When CaMn2O4 marokite is calculated with r²SCAN+rVV10, the longitudinal velocity of sound is 7.16 km s⁻¹, the shear wave velocity is 4.13 km s⁻¹ and the Debye temperature is 617 K.

When BaIrO3 (Pm-3m) is calculated with optB86b-vdW, the longitudinal velocity of sound is 5.31 km s⁻¹, the shear wave velocity is 2.71 km s⁻¹ and the Debye temperature is 383 K. In experiments on BaIrO3 (3C), the Debye temperature is 335 K (calorimetric, low-temperature specific heat).

We ran r²SCAN+D3 on Fe2As (P4/nmm) and found that its longitudinal velocity of sound is 4.51 km s⁻¹, its shear wave velocity is 2.06 km s⁻¹ and its Debye temperature is 284 K. Experiment gives Fe2As (P4/nmm) a Debye temperature of 296 K (polycrystal, calorimetric, low-temperature specific heat).

When W is calculated with GGA-PBEsol, the longitudinal velocity of sound is 5.26 km s⁻¹, the shear wave velocity is 2.86 km s⁻¹ and the Debye temperature is 379 K. In the lab, W (Im-3m) shows a longitudinal speed of sound of 5410 m/s (polycrystal, drawn), a transverse speed of sound of 2.86 km/s (298 K) and a Debye temperature of 388 K (calorimetric).

We ran r²SCAN+D3 on rock-salt HfN and found that its longitudinal velocity of sound is 6.08 km s⁻¹, its shear wave velocity is 3.48 km s⁻¹ and its Debye temperature is 504 K. As measured, it has a Debye temperature of 291 K (NaCl type, 298 K, diffraction, X-ray Debye-Waller factors).

When α-Ti is calculated with LDA, the longitudinal velocity of sound is 6.13 km s⁻¹, the shear wave velocity is 2.98 km s⁻¹ and the Debye temperature is 394 K. Experiment gives it a longitudinal speed of sound of 5.99 km/s (298 K), a transverse speed of sound of 3.125 km/s (polycrystal, 295 K) and a Debye temperature of 420 K (compiled low-temperature limit).

We ran r²SCAN+D3 on rock-salt PbTe (Fm-3m) and found that its longitudinal velocity of sound is 3.14 km s⁻¹, its shear wave velocity is 1.84 km s⁻¹ and its Debye temperature is 178 K. Experiment gives it a longitudinal speed of sound of 2.91 km/s (rock-salt, ultrasonic), a transverse speed of sound of 1610 m/s (rock-salt, ultrasonic) and a Debye temperature of 125 K (cubic, single crystal).

When Gd3Ga5O12 (Ia-3d) is calculated with optB88-vdW, the longitudinal velocity of sound is 6.17 km s⁻¹, the shear wave velocity is 3.37 km s⁻¹ and the Debye temperature is 487 K. Experiment gives Gd3Ga5O12 (Ia-3d) a longitudinal speed of sound of 6.393 km/s (garnet, single crystal, 298 K, Hill average of single-crystal constants, adiabatic, ultrasonic pulse), a transverse speed of sound of 3.528 km/s (garnet, single crystal, 293 K, Hill average of single-crystal constants, adiabatic, ultrasonic pulse) and a Debye temperature of 515 K (garnet, from elastic constants).

We ran LDA on YAB (YAl3(BO3)4) (R32) and found that its longitudinal velocity of sound is 9.20 km s⁻¹, its shear wave velocity is 4.74 km s⁻¹ and its Debye temperature is 755 K. Experimentally, it has a Debye temperature of 820 K (calorimetric, approximate, from specific heat at 1.5-25 K).

When cubic FeGe is calculated with r²SCAN, the longitudinal velocity of sound is 4.89 km s⁻¹, the shear wave velocity is 2.86 km s⁻¹ and the Debye temperature is 399 K. Measurements on FeGe (P213) find a Debye temperature of 390 K (cubic B20, single crystal, calorimetric, low-temperature specific heat).

We ran revPBE+D3 on IrSb3 (Im-3) and found that its longitudinal velocity of sound is 4.59 km s⁻¹, its shear wave velocity is 2.62 km s⁻¹ and its Debye temperature is 297 K. Experiment gives it a longitudinal speed of sound of 4675 m/s (skutterudite, 298 K, ultrasonic), a transverse speed of sound of 2717 m/s (skutterudite, 298 K, ultrasonic) and a Debye temperature of 303 K (skutterudite).

We ran revPBE+D3 on rhombohedral B4C and found that its longitudinal velocity of sound is 13.6 km s⁻¹, its shear wave velocity is 8.39 km s⁻¹ and its Debye temperature is 1417 K. As measured, it has a longitudinal speed of sound of 13.42 km/s (ceramic, density 2.52 g/cm3), a transverse speed of sound of 8.77 km/s (ceramic, 298 K, hot-pressed, 97% purity, about 99% dense, unstressed, ultrasonic pulse-echo) and a Debye temperature of 1300 K (rhombohedral).

When LuNiSi3 (Cmmm) is calculated with rev-vdW-DF2, the longitudinal velocity of sound is 5.99 km s⁻¹, the shear wave velocity is 3.56 km s⁻¹ and the Debye temperature is 467 K.

When rock-salt NaBr is calculated with BLYP, the longitudinal velocity of sound is 3.24 km s⁻¹, the shear wave velocity is 1.86 km s⁻¹ and the Debye temperature is 201 K. Experiment gives NaBr (Fm-3m) a longitudinal speed of sound of 3.28 km/s (at 298 K), a transverse speed of sound of 1.885 km/s (298 K) and a Debye temperature of 224 K (calorimetric, from low-temperature T^3 dependence).

When scheelite-type CaWO4 is calculated with optB88-vdW, the longitudinal velocity of sound is 4.66 km s⁻¹, the shear wave velocity is 2.46 km s⁻¹ and the Debye temperature is 345 K. Experimentally, CaWO4 (I41/a) has a longitudinal speed of sound of 4.616 km/s (tetragonal, 293 K, Hill average of measured adiabatic single-crystal elastic constants), a transverse speed of sound of 2.465 km/s (tetragonal, 295 K, Hill average of single-crystal elastic constants) and a Debye temperature of 349.1 K (tetragonal, 293 K, from elastic constants, Hill average of single-crystal elastic constants).

When Cu3Mg(OH)6Cl2 (P-3m1) is calculated with revPBE, the longitudinal velocity of sound is 4.55 km s⁻¹, the shear wave velocity is 2.58 km s⁻¹ and the Debye temperature is 368 K.

We ran BEEF-vdW on CdSiP2 (I-42d) and found that its longitudinal velocity of sound is 5.71 km s⁻¹, its shear wave velocity is 3.18 km s⁻¹ and its Debye temperature is 374 K. When it is measured, the Debye temperature is 282 K (chalcopyrite).

When Au is calculated with LDA, the longitudinal velocity of sound is 3.40 km s⁻¹, the shear wave velocity is 1.12 km s⁻¹ and the Debye temperature is 148 K. As measured, it has a longitudinal speed of sound of 3240 m/s (293 K, hard-drawn), a transverse speed of sound of 1200 m/s (293 K, hard-drawn) and a Debye temperature of 165 K (fcc, 0 K, calorimetric).

We ran LDA on NaV2O4 (C2/c) and found that its longitudinal velocity of sound is 6.40 km s⁻¹, its shear wave velocity is 3.37 km s⁻¹ and its Debye temperature is 482 K.

We ran RPBE on ZnO and found that its longitudinal velocity of sound is 5.70 km s⁻¹, its shear wave velocity is 2.81 km s⁻¹ and its Debye temperature is 401 K. Measurements on it find a longitudinal speed of sound of 6.4 km/s (300 K), a transverse speed of sound of 2.945 km/s (300 K) and a Debye temperature of 415 K.

We ran rev-vdW-DF2 on auricupride (Cu3Au) and found that its longitudinal velocity of sound is 4.17 km s⁻¹, its shear wave velocity is 1.97 km s⁻¹ and its Debye temperature is 275 K. In the lab, it shows a Debye temperature of 285 K (calorimetric, low-temperature limit).

We ran r²SCAN on bixbyite Y2O3 and found that its longitudinal velocity of sound is 6.87 km s⁻¹, its shear wave velocity is 3.63 km s⁻¹ and its Debye temperature is 490 K. Measurements on it find a longitudinal speed of sound of 6.88 km/s (at room temperature, by a pulse-echo method, on a polycrystal), a transverse speed of sound of 3.67 km/s (polycrystal, 99.99% dense, ultrasonic pulse-echo) and a Debye temperature of 465 K (cubic, single crystal).

When rock-salt YS (Fm-3m) is calculated with vdW-DF-cx, the longitudinal velocity of sound is 5.83 km s⁻¹, the shear wave velocity is 3.11 km s⁻¹ and the Debye temperature is 350 K. Measurements on YS (Fm-3m) find a longitudinal speed of sound of 5.794 km/s (single crystal, isotropic average of ultrasonic single-crystal elastic constants), a transverse speed of sound of 3.18 km/s (from the elastic constants, on a single crystal) and a Debye temperature of 387 K (NaCl structure, from elastic constants, from measured elastic constants).

We ran optB88-vdW on Hf2InC MAX phase and found that its longitudinal velocity of sound is 4.76 km s⁻¹, its shear wave velocity is 2.85 km s⁻¹ and its Debye temperature is 360 K. When it is measured, the Debye temperature is 330 K (211 MAX phase, calorimetric).

We ran vdW-DF-cx on fluorite CdF2 (Fm-3m) and found that its longitudinal velocity of sound is 4.78 km s⁻¹, its shear wave velocity is 2.19 km s⁻¹ and its Debye temperature is 305 K. When CdF2 (Fm-3m) is measured, the longitudinal speed of sound is 4.829 km/s (fluorite, 295 K, Hill average of single-crystal constants, ultrasonic pulse), the transverse speed of sound is 2.274 km/s (fluorite, 295 K, Hill average of single-crystal constants, ultrasonic pulse) and the Debye temperature is 317 K (CaF2 type, 298 K, diffraction, X-ray Debye-Waller factors).

When rock-salt RbF (Fm-3m) is calculated with optB88-vdW, the longitudinal velocity of sound is 3.62 km s⁻¹, the shear wave velocity is 1.97 km s⁻¹ and the Debye temperature is 226 K. Measurements on it find a longitudinal speed of sound of 3.42 km/s (rock salt, polycrystal), a transverse speed of sound of 1.828 km/s (rock salt, 295 K, Hill average of single-crystal constants, ultrasonic pulse) and a Debye temperature of 228 K.

When B6P (R-3m) is calculated with GGA-PBE, the longitudinal velocity of sound is 13.2 km s⁻¹, the shear wave velocity is 8.57 km s⁻¹ and the Debye temperature is 1357 K. As measured, it has a Debye temperature of 1160 K (boron carbide type, from elastic constants, sound velocities).

We ran revPBE+D3 on Pb (Fm-3m) and found that its longitudinal velocity of sound is 2.37 km s⁻¹, its shear wave velocity is 1.10 km s⁻¹ and its Debye temperature is 117 K. Experimentally, it has a longitudinal speed of sound of 1.96 km/s (298 K), a transverse speed of sound of 700 m/s (rolled) and a Debye temperature of 88 K (approximate value).

We ran GGA-PBEsol on β-brass (CuZn) and found that its longitudinal velocity of sound is 4.65 km s⁻¹, its shear wave velocity is 2.07 km s⁻¹ and its Debye temperature is 263 K. As measured, CuZn (Pm-3m) has a Debye temperature of 291 K (calorimetric, specific heat below 4.2 K).

We ran r²SCAN on LaTe3 (Cmcm) and found that its longitudinal velocity of sound is 2.97 km s⁻¹, its shear wave velocity is 1.69 km s⁻¹ and its Debye temperature is 158 K. In experiments on it, the Debye temperature is 180 K (from the low-temperature heat capacity, on a single crystal).

We ran r²SCAN+D4 on B1 RbI and found that its longitudinal velocity of sound is 2.34 km s⁻¹, its shear wave velocity is 1.27 km s⁻¹ and its Debye temperature is 107 K. As measured, RbI (Fm-3m) has a longitudinal speed of sound of 2.245 km/s (298 K), a transverse speed of sound of 1.16 km/s (B1, polycrystal) and a Debye temperature of 115 K (NaCl type).

We ran GGA-PBEsol on rhombohedral Sb2Te3 and found that its longitudinal velocity of sound is 3.26 km s⁻¹, its shear wave velocity is 1.92 km s⁻¹ and its Debye temperature is 193 K. Measurements on it find a longitudinal speed of sound of 2.95 km/s (polycrystal, 300 K, resonant ultrasound), a transverse speed of sound of 1.75 km/s (polycrystal, 300 K, resonant ultrasound) and a Debye temperature of 160 K.